Simulation summary

Ni₂CoFe₃Mn₆ (space group Cm)
functional: MACE-MPA-0 (machine-learned potential)
enthalpy of formation: 0.04 eV/atom

(112̄0) Ga₂Cu₂ScY surface (space group P3̄m1), 8.5 Å thick film
functional: DFT (PBEsol)
specific surface energy: 1.73 J m-2

Fr₂Se, (110) film, thickness ≈ 15 Å, K substituted for the outermost Fr
functional: DFT (PBEsol)
calculated band gap: 1.20 eV

(101̄0) Cu₂Pd₆Ge surface (space group P6̄2m), 6.3 Å thick film
functional: r2SCAN+D3(BJ)+SOC
remark: doubtful: it includes the strain energy of another functional's geometry
specific surface energy: 1.99 J m-2

GaHgTlF₆ (space group P312), In-on-Tl substitution, 25% In doping
functional: hybrid DFT (HSE06)
unit-cell parameter a: 5.747 angstrom
c-axis length: 5.816 angstrom
average bond length at the dopant site (6 nearest neighbors): 2.831 angstrom
volume change per atom: -0.573 %

InPdCa₂ (space group P4/mmm)
functional: r2SCAN+SOC
enthalpy of formation: -0.60 eV/atom

YLaNa₂Se₄ (space group P2/m), Sb-on-Se substitution (next to 1 La, 3 Na and 2 Y), site fraction 1/16
functional: DFT (r2SCAN)
net spin magnetization integrated over the cell: 1 Bohr magnetons
maximum local spin moment: 0.480 Bohr magnetons

ZnAuPd₂, (110) film, thickness ≈ 9 Å, Ag substituted for the outermost Au
functional: DFT (PBEsol)
WF: 4.81 eV

In₂Y₄O (space group P2₁/m), C-on-O substitution, site fraction 1/4
functional: DFT (r2SCAN)
average DOS within approximately ±0.4 eV of the Fermi level: 0.611 states/eV per atom

(110) PdPtFe₃Mn surface (space group Pmm2), 8.5 Å thick film
functional: vdW-DF
WF: 4.46 eV

low-temperature orthorhombic NaCN (space group Pmmn), (001) surface, 14.6 Å film
functional: DFT (r2SCAN)
ionization energy: 7.44 eV

Ti₅HfN₅ (space group C2/m), Nb-on-Hf substitution, site fraction 1/4
functional: MACE-MPA-0 (machine-learned potential)
substitution energy E_sub: 1.37 eV

CaNiSb2 (space group P4/nmm), (100) surface, 8.6 Å film
functional: DFT (PBEsol)
remark: doubtful
average DOS within approximately ±0.2 eV of the Fermi level: 0.399 states/eV per atom

Ga₃Ni₂Ru (space group P4/mmm)
functional: r2SCAN+rVV10
enthalpy of formation: -0.38 eV/atom

gamma-AlTi (space group P4/mmm), Na-on-Ti substitution, site fraction 1/16
functional: optB88-vdW
average DOS within approximately ±0.4 eV of the Fermi level: 0.876 states/eV per atom

SnPb₃S₄ (space group P2₁/m)
functional: hybrid DFT (HSE06)
unit-cell parameter a: 7.420 angstrom
b: 4.198 angstrom
c-axis length: 13.91 angstrom
volumetric mass density: 6.741 g/cc
mean nearest-neighbour (NN) spacing: 2.742 angstrom
β angle of the conventional unit cell: 99.20 degrees

(101̄1) SnKF₃ surface (space group R3̄), 10.7 Å thick film
functional: HISS
calculated lowest direct band-gap energy E_dir: 5.129 eV

rock salt ZnO
functional: DFT (PBEsol)
volume: 9.8 Å^3/atom
observed: ZnO (P63mc): volume = 11.90 Å³/atom (293 K, diffraction)

Ni₃La₂Ge (space group P6̄m2)
functional: DFT (PBEsol)
enthalpy of formation: -0.49 eV/atom

CaS₂ (space group Immm)
functional: DFT (LDA)
volume: 21.8 Å^3/atom

VMo, (001) film, about 12 Å thick ({100} on the underlying cubic axes), with W for the outermost Mo
functional: DFT (r2SCAN)
calculated band gap: 0.00 eV

CrSeI (space group P2₁/m), sheet, 2-layer stack
functional: HSE12s
me*: 0.44 m0

Al₂In₂PSbAs₂ (space group Cmm2)
functional: DFT (r2SCAN)
bulk modulus B0: 64 GPa

Zn₆CuHf₂ (space group P3̄m1), neutral Zn-on-Hf antisite defect, pure-element reservoirs, 27-atom supercell
functional: r2SCAN-L
remark: doubtful: it includes the strain energy of another functional's geometry
formation enthalpy: 1.21 eV

CsBr₃ (space group R3̄m)
functional: DFT (LDA)
calculated lowest direct band-gap energy E_dir: 2.175 eV

Hg2Zn2STe3 (space group P1)
functional: Stillinger-Weber (force field)
volume: 28.7 Å^3/atom

(010) ULi₂Br₆ surface (space group C2/m), 11.7 Å thick film
functional: r2SCAN+SOC
remark: doubtful: it includes the strain energy of another functional's geometry
specific surface energy: 0.07 J m-2

Pt₄SSe₄Te₃ (space group Cm)
functional: rVV10
remark: doubtful: it relaxed to a cell whose proportions differ from the given one's by over 8%
average DOS within approximately ±0.4 eV of the Fermi level: 0.345 states/eV per atom

In₂CuS₂Se₂ (space group C2), neutral missing Se atom, pure-element reservoirs, 35-atom supercell
functional: PET-OMat-S (machine-learned potential)
formation enthalpy: 0.64 eV

RuTaSi (space group Pnma)
functional: DFT (r2SCAN)
unit-cell parameter a: 6.297 angstrom
b: 3.841 angstrom
c-axis length: 7.241 angstrom
volumetric mass density: 11.76 g/cc
mean nearest-neighbour (NN) spacing: 2.492 angstrom
closest atom–atom distance: 2.385 angstrom

SnSiO₄ (space group Cmmm), Al-on-Si substitution, site fraction 1/4
functional: PET-OMat-S (machine-learned potential)
substitution energy E_sub: 0.46 eV

Fe₂HfSr₃O₉ (space group P3̄m1)
functional: DFT (LDA)
magnetic moment: 0.44 μB/atom